Calculated properties

With Stillinger-Weber (force field), we obtain for monoclinic Hg5ZnS5Se (space group P2) a bulk modulus B of 66 GPa.
With optB88-vdW, we obtain for monoclinic WMoGe2Si2 (space group Cm) a mean density of states in a window of roughly ±0.2 eV centred on E_F of 0.140 states/eV per atom.
Calculations on CsAu3Se2 (space group P-3m1) (-2.25% biaxial strain in the (10-10) plane) with r²SCAN yield a lowest optical-branch frequency at the BZ center (negative for an imaginary mode) of 36.32 cm⁻¹.
With PBE+D3(BJ), we obtain for trigonal Be2BiBr (space group P3m1) a lowest optical-branch frequency at the BZ center (negative for an imaginary mode) of -73.46 cm⁻¹.
Calculations on TaNbCN (space group P3m1) (+2.4% biaxial strain in the (11-20) plane) with PBEsol yield an a of 3.279 Å, a lattice parameter c of 5.991 Å, a density of 9.177 g cm⁻³, an average nearest-neighbor distance ⟨d_NN⟩ of 2.046 Å, a shortest bond length from Nb to its first coordination sphere of 2.061 Å and a longest Nb–neighbour distance in the first coordination sphere of 2.123 Å.
Calculations on trigonal Pt4S3Se3Te2 (space group P3m1) with PBE+D3(BJ) yield an average volume per atom of 20 Å^3/atom.
Calculations on In3Ga2Sb5 (space group R3m) (-3% biaxial strain in the (0001) plane) with r²SCAN yield a mean density of states in a window of roughly ±0.2 eV centred on E_F of 0.013 states/eV per atom.
Calculations on rhombohedral LiCuCl2 (space group R-3m) (external pressure of 12 GPa) with r²SCAN yield an average volume per atom of 14 Å^3/atom.
Calculations on trigonal InGaPSb (space group P3m1) with PET-OMAD-S (machine-learned potential) yield an average volume per atom of 27 Å^3/atom.
With TPSS, we obtain for η2-AlCu (space group C2/m) a mean density of states in a window of roughly ±0.2 eV centred on E_F of 0.205 states/eV per atom.
Calculations on Pt2AuAg (space group C2/m) (+2.25% shear strain between [100] and [010]) with PBEsol yield an average nearest-neighbor distance ⟨d_NN⟩ of 2.778 Å, a shortest bond length from Au to its first coordination sphere of 2.780 Å and a longest Au–neighbour distance in the first coordination sphere of 2.863 Å.
Calculations on trigonal LaYV2O6 (space group P-3m1) ((0001)-layered antiferromagnetic order) with PBE (remark: doubtful: it includes the strain energy of another functional's geometry) yield an energy difference E − E_FM (reference initialized as FM) of -1.94 meV per V atom.
With GFN1-xTB (tight binding), we obtain for monoclinic InGa2Al3P6 (space group Cm) (uniaxial strain ∥ [001]: +1.6%) an average volume per atom of 23 Å^3/atom.
Calculations on trigonal InGaAlSb3 (space group P3m1) with PBE yield an average volume per atom of 32 Å^3/atom.
Calculations on hexagonal IrCo3 (space group P-6m2) with PET-OMat-S (machine-learned potential) yield an average volume per atom of 12 Å^3/atom.
Calculations on tetragonal IrRh2Sn (space group I4/mmm) with r²SCAN yield an average volume per atom of 15 Å^3/atom.
Calculations on rock-salt RbH with vdW-DF-cx (remark: without LO-TO splitting) yield a highest Γ-point phonon frequency of 430 cm⁻¹.
With SevenNet-0 (machine-learned potential), we obtain for rhombohedral Ga2ScAlO6 (space group R3) (88% unlike-species pairs, R3 ordering) an E_f of -2.6 eV atom⁻¹.
Calculations on monoclinic CdInS2Cl (space group P2/m) with r²SCAN yield a CBM effective mass of 0.22 mₑ.
With rVV10, we obtain for SnCdS2 (space group P4/mmm) an E_f of -0.6 eV atom⁻¹.
Calculations on trigonal InAlB2N4 (space group P3m1) with rev-vdW-DF2 yield an E_f of 0.0 eV atom⁻¹.
With LDA, we obtain for hexagonal TiNiGa (space group P-62m) an E_f of -0.6 eV atom⁻¹.
With PBEsol, we obtain for MnP-type MnAs (space group Pnma) (remark: not the ground state) a mean density of states in a window of roughly ±0.2 eV centred on E_F of 1.147 states/eV per atom and a largest atomic spin magnetic moment of 2.511 μB. In experiments on MnAs (P63/mmc), the ordered moment is 3.3 μB (for Mn, at 4 K, by neutron diffraction).
Calculations on rhombohedral LaAlH6 (space group R-3m) with PBE (remark: without LO-TO splitting) yield a highest Γ-point phonon frequency of 1617 cm⁻¹.